niobium hemicarbide (Nb2C) (P-3m1), +0.75% isotropic strain within the (10-10) plane | MACE-MPA-0 (machine-learned potential) | mean atomic volume: 14.2 Å^3/atom
Nb6HfC2N5 (Imm2) | HISS | mean atomic volume: 10.8 Å^3/atom
Sr2RuCuZn6 (C2/m), +2% biaxial strain in the (001) plane | BEEF-vdW | mean atomic volume: 22.4 Å^3/atom
AlCaCuSe3 (Cm) | HSE06 | mean atomic volume: 25.8 Å^3/atom
BiHgBaRb (F-43m) | WC | mean atomic volume: 37.2 Å^3/atom
gallium(III) antimonide (GaSb) (Pa-3), -1.6% isotropic strain within the (111) plane | PET-OMAD-S (machine-learned potential) | mean atomic volume: 25.5 Å^3/atom
Fr3RbBrCl3 (Amm2) | PET-MAD-S 1.6 (machine-learned potential) | mean atomic volume: 44.6 Å^3/atom
CoAl2SO8 (Cmmm) | PBEsol | mean atomic volume: 8.4 Å^3/atom
Al4NiRh2 (R-3m) | r²SCAN | mean atomic volume: 14.1 Å^3/atom
Ga2S3 (Cm), -0.8% uniaxial strain along [001] | PBEsol | mean atomic volume: 23.6 Å^3/atom; vs experiment: unstrained Ga2S3 (Cc): volume = 21.34 Å³/atom (294 K, diffraction)
B1 yttrium(III) nitride, -1% isotropic strain within the (111) plane | HSE06 | mean atomic volume: 14.3 Å^3/atom; vs experiment: unstrained YN (Fm-3m): volume = 14.65 Å³/atom (diffraction)
Al2TeSe (P-6m2) | r2SCAN+D3(BJ) | mean atomic volume: 28.0 Å^3/atom